{"compound": "InGa₃P₂As₂", "space_group": "Pmm2, #25", "system": "+1% (001) biaxial strain, out-of-plane dimension fixed", "method": "BLYP", "hole effective mass (harmonic mean over directions) [m_e]": 0.100}
{"compound": "NbV", "space_group": "Pm-3m", "observed": "NbV (alloy, Im-3m): shear modulus = 39.7 GPa (Hill average of constants from in-situ neutron diffraction), Young's modulus = 109.7 GPa (Hill average of constants from in-situ neutron diffraction)", "method": "DFT (PBE)", "N(E) within ~0.2 eV of EF [states/eV per atom]": 1.855, "Fermi velocity averaged over the Fermi surface [10⁵ m/s]": 4.051, "modulus of rigidity (Hill average) [GPa]": 24.61, "polycrystalline Young's modulus (Hill) [GPa]": 70.52, "elastic stiffness constant C11 [GPa]": 251.6, "elastic stiffness constant C12 [GPa]": 137.2}
{"compound": "Pt₂Si (platinum silicide)", "space_group": "P6₃/mmc, #194", "method": "DFT (PBEsol)", "N(E) within ~0.2 eV of EF [states/eV per atom]": 0.406}
{"compound": "PbRhPAs", "space_group": "P3m1, #156", "method": "r2SCAN meta-GGA", "N(E) within ~0.2 eV of EF [states/eV per atom]": 0.410, "Fermi velocity averaged over the Fermi surface [10⁵ m/s]": 6.956}
{"compound": "ScBiAl₂O₆ (scandium bismuth aluminum oxide)", "space_group": "R3, #146", "system": "in the ScInAl₂O₆ lattice", "method": "HSE06 hybrid DFT", "calculated min. direct gap [eV]": 4.479}
{"compound": "InAsS₂", "space_group": "P6̄m2, #187", "method": "r2SCAN meta-GGA", "remark": "doubtful: it includes the strain energy of another functional's geometry", "ΔEf [eV per atom]": 0.08}
{"compound": "V₃CrO₈ (vanadium chromium oxide)", "space_group": "Cmmm, #65", "method": "HSE06 hybrid DFT", "magnetic moment [μ_B/atom]": 0.42}
{"compound": "GeSb₂SeTe₃", "space_group": "R3m, #160", "system": "+1.6% (0001) biaxial strain, out-of-plane dimension fixed", "method": "rev-vdW-DF2", "avg. NN distance rNN [Å]": 2.974, "shortest Se–X distance (X in the first shell) [Å]": 2.876, "maximum distance from Se to its first-shell neighbors [Å]": 2.876}
{"compound": "KTlTeF₆", "space_group": "P4₂/mmc, #131", "system": "at 3 GPa", "method": "DFT-LDA", "length of lattice vector a [Å]": 5.774, "c-axis length [Å]": 8.053, "density [g/cm3]": 6.002, "avg. NN distance rNN [Å]": 2.232, "avg. 1NN shell distance (F site) [Å]": 2.056}
{"compound": "SnGeSe₄", "system": "2D slab, in-plane εxx = εyy = +2.4%", "method": "SCAN", "hole effective mass (harmonic mean over directions) [m_e]": 0.382}
{"compound": "CuMnO₂ (copper manganese oxide)", "space_group": "P1̄, #2", "system": "(100) in-plane biaxial strain of +1.2%", "method": "DFT (PBEsol)", "maximum distance from Cu to its first-shell neighbors [Å]": 1.835, "εzz (z normal to the (100) plane) [%]": -1.262}
{"compound": "VTa₂CN₂", "space_group": "P3m1, #156", "method": "PET-MAD-S 1.6 (machine-learned potential)", "incompressibility [GPa]": 282}
{"compound": "LaScP (lanthanum scandium phosphide)", "space_group": "I4/mmm, #139", "method": "DFT (PBEsol)", "ΔEf [eV per atom]": -1.09}
{"compound": "Ge₂Sb₂S₅", "space_group": "Cm, #8", "method": "DFT (PBE)", "density [g/cm3]": 4.055, "avg. NN distance rNN [Å]": 2.491, "length of lattice vector a [Å]": 12.68, "b [Å]": 5.505, "c-axis length [Å]": 8.952, "conventional unit cell angle β [degrees]": 134.0}
{"compound": "SnSi₂O₆", "space_group": "C2, #5", "method": "DFT (PBEsol)", "length of lattice vector a [Å]": 9.187, "b [Å]": 4.864, "c-axis length [Å]": 5.683, "density [g/cm3]": 3.543, "avg. NN distance rNN [Å]": 1.669, "conventional unit cell angle β [degrees]": 90.64}
{"compound": "HfWO₅ (hafnium tungsten oxide)", "space_group": "Pm, #6", "method": "MACE-MPA-0 (machine-learned potential)", "atomic volume [Å³/atom]": 13.5}
{"compound": "TaWMo", "space_group": "Fmm2", "system": "+3% uniaxial strain along [100], other dimensions held", "method": "LAK", "N(E) within ~0.2 eV of EF [states/eV per atom]": 0.508, "Fermi velocity averaged over the Fermi surface [10⁵ m/s]": 6.639}
{"compound": "Fe3CoPt4", "space_group": "C2/m", "method": "PET-OMat-S (machine-learned potential)", "lowest ω_opt(Γ) (< 0 if imaginary) [1/cm]": 55.63}
{"compound": "Al₂NP", "space_group": "P3m1, #156", "system": "(0001) in-plane biaxial strain of +1.2%", "method": "HSE06 hybrid DFT", "calculated min. direct gap [eV]": 0.310}
{"compound": "CdBe4SSe4", "space_group": "Imm2", "method": "DFT (PBE)", "density [g/cm3]": 4.383, "avg. NN distance rNN [Å]": 2.232, "length of lattice vector a [Å]": 3.738, "b [Å]": 18.75, "c-axis length [Å]": 5.367, "⟨d⟩ from the Be site to its 4 NNs [Å]": 2.248}
{"compound": "Cd₂AsBr", "space_group": "P3m1, #156", "system": "(0001) in-plane biaxial strain of +0.5%", "method": "HSE06 hybrid DFT", "calculated Eg [eV]": 0.00}
{"compound": "Al₄As₃Sb", "space_group": "Cm, #8", "system": "+4.5% (010) biaxial strain, out-of-plane dimension fixed", "method": "DFT-LDA", "hole effective mass (harmonic mean over directions) [m_e]": 0.174, "strain energy [meV per atom]": 45.78, "direction-averaged in-plane stress σip (positive for tension) [GPa]": 6.245}
{"compound": "W₂Se₃Te", "space_group": "P3m1, #156", "method": "PBE0@PBE", "calculated min. direct gap [eV]": 2.390}
{"compound": "antifluorite Li₂S", "system": "(110) in-plane biaxial strain of +3.6%", "method": "DFT-LDA", "strain energy [meV per atom]": 11.41, "direction-averaged in-plane stress σip (positive for tension) [GPa]": 3.350}